| Compound | Symmetry | System | Theory | Atomic volume [Å³/atom] | experiment |
|---|---|---|---|---|---|
| LaScNiO4 | I4mm | at 6 GPa | PBEsol | 11.2 | - |
| CoNiGeSi | Pmm2 | under biaxial strain of -1% in the (100) plane | r²SCAN | 11.8 | - |
| D03 Fe3Ga | - | - | PBEsol | 11.6 | Fe3Ga (Pm-3m): volume 12.67 Å³/atom (diffraction) |
| PtPdNi2Ge4 | Pm | [010] axis strained uniaxially by -1.2% | PET-OMat-S (machine-learned potential) | 15.3 | - |
| Tl3NbSe4 | I-43m | - | PBE | 32.5 | - |
| GeSi3 | Cm | +1.5% uniaxial strain along [100] | Tersoff (force field) | 20.8 | - |
| Ni9Al2Ge | P4/mmm | - | PBEsol | 10.9 | - |
| Rb2AgInCl6 double perovskite | - | - | PBEsol | 27.4 | - |
| Ca4BiAs | I4mm | - | PBE | 30.8 | - |
| Mo4S3Se4Te | Pm | +0.5% uniaxial strain along [010] | PBE+D3(BJ) | 19.3 | - |
| La2WMoN6 | Pmm2 | under 10 GPa pressure | PBE | 12.6 | - |
| A15 Nb3Au | - | - | PBEsol | 17.5 | volume 17.56 Å³/atom (diffraction) |
| LiInCl2 | R-3m | under 9 GPa pressure | PBE | 18.6 | - |
| BaSrTi2O6 | Fm-3m | - | PBE | 12.7 | - |
| ScBN2 | R3m | - | MACE-MPA-0 (machine-learned potential) | 10.2 | - |
| K4PbP2 | R-3m | - | PBEsol | 37.1 | - |
| LaInSeTe | R3m | - | PBEsol | 32.7 | - |
| Ge2Bi2Te5 | Cm | under biaxial strain of -1% in the (100) plane | PBEsol | 32.0 | - |
| GeSi2O6 | C222 | +1.6% uniaxial strain along [001] | PBEsol | 14.9 | - |
| BiSb3SeTe5 | Cm | - | MACE-MPA-0+D3(BJ) (machine-learned potential) | 30.4 | - |
| CoPtPdNi | Pmmm | - | vdW-DF-cx | 12.9 | - |
| Ga5P3Sb2 | R3m | - | SCAN | 23.5 | - |
| cubic SrCl2 | - | - | PBE | 29.1 | volume 28.30 Å³/atom (diffraction) |
| SnSi4Ge5 | I-4m2 | +1% uniaxial strain along [110] | PBEsol | 22.6 | - |